crystal; space group; system; functional; result; measured
lutetium nickel germanide (LuNi2Ge3); I4/mmm; -; r2SCAN; compression modulus 126 GPa; -
lutetium tungsten oxide (LuWO4); P2/c; -; derived from the RPA on the spins' coupling (on r2SCAN+U's orbitals); RPA energy of the ferromagnetic state relative to the most stable antiparallel order 6 meV per magnetic atom; -
hafnium tin oxide (HfSn2O6); P4_2/mnm; -; r2SCAN; mean atomic volume 12 Å³ per atom; -
yttrium iron germanide (Y4FeGe8); Pmm2; -; PBEsol+DMFT at 600 K with a fixed double counting, paramagnetic; "DMFT gap in the paramagnetic phase 0.0 eV; mass renormalisation factor within DMFT 1.45; DMFT Sommerfeld coefficient per mole of formula units 29.0 mJ/(mol K²); instantaneous local moment (DFT+DMFT) 1.887 μ_B; long-time μ_loc (DMFT) 0.90 μ_B"; -
lithium niobium oxide (LiNb2O5); Cmcm; -; r2SCAN; "density ρ 4.52 g/cc; ΔE vs. competing phases 50 meV/atom; cohesive energy (E_coh) 6.33 eV atom⁻¹; density of states at the Fermi level 0.14 per eV per atom"; -
La3SnSi; Cmmm; (010) surface; r2SCAN; γ_surf 0.9 J/m^2; -
Tl3OCl; P6_3/mmc; -; r2SCAN+rVV10; "shear elastic modulus 8 GPa; Young's modulus 22 GPa"; -
yttrium iridium germanide (YIrGe); Pnma; -; r2SCAN; mean atomic volume 19 Å³ per atom; -
vanadium iron silicide (V12FeSi3); Pmmm; -; r2SCAN; formation energy per atom -0.4 eV atom⁻¹; -
Ba3SiO5; I4/mcm; -; r2SCAN; formation energy per atom -3.2 eV atom⁻¹; -
Rb2TeS4; C2; -; r2SCAN+rVV10; mean atomic volume 33 Å³ per atom; -
defect chalcopyrite HgGa2S4; I-4; -; r2SCAN+rVV10; "density ρ 4.96 g/cc; ΔE vs. competing phases -26 meV/atom; cohesive energy (E_coh) 3.41 eV atom⁻¹"; density = 5 g/cm³ (defect chalcopyrite)
YScO3; Pnma; -; r2SCAN; "density ρ 4.93 g/cc; ΔE vs. competing phases 15 meV/atom; cohesive energy (E_coh) 7.17 eV atom⁻¹"; density = 4.931 g/cm³ (perovskite, from unit-cell volume)
K3Ca2SbO6; C2/m; -; r2SCAN; compression modulus 80 GPa; -
magnesium platinum oxide (MgPtO3); R3c; -; r2SCAN; "shear elastic modulus 95 GPa; Young's modulus 247 GPa"; -
lanthanum rhodium germanide (LaRhGe3); I4mm; -; r2SCAN; theoretical VBM–CBM gap 0.0 eV; band gap = 0 eV (a metal, no gap)
palladium telluride (PdTe5); P2/m; -; r2SCAN; "shear elastic modulus 18 GPa; Young's modulus 46 GPa"; -
Mn-Fe compound Mn6Fe7; R-3m; -; r2SCAN; mean atomic volume 13 Å³ per atom; -
V4Mo3Al; P4/mmm; (112) surface; r2SCAN; work function φ 4.7 eV; -
TeSe; P1; (011) surface plane; r2SCAN+rVV10; γ_surf 0.3 J/m^2; -
Sr-Ir-Pb compound Sr3Ir4Pb13; Pm-3n; -; r2SCAN; mean atomic volume 27 Å³ per atom; -
Mg2Ge3O8; C2/m; -; a learned potential, at 300 K with vibrations, on a structure that the potential relaxed and DFT didn't; volume at 300 K from a machine-learned potential including vibrational effects 10.27 Å³ per atom; -
Mg2RhCu3; R-3m; -; r2SCAN; magnetic moment 0.0 Bohr magnetons per atom; -
Y-Co compound Y13Co2; C2/m; -; r2SCAN; "density ρ 4.68 g/cc; ΔE vs. competing phases 34 meV/atom; cohesive energy (E_coh) 4.20 eV atom⁻¹; density of states at the Fermi level 0.87 per eV per atom"; -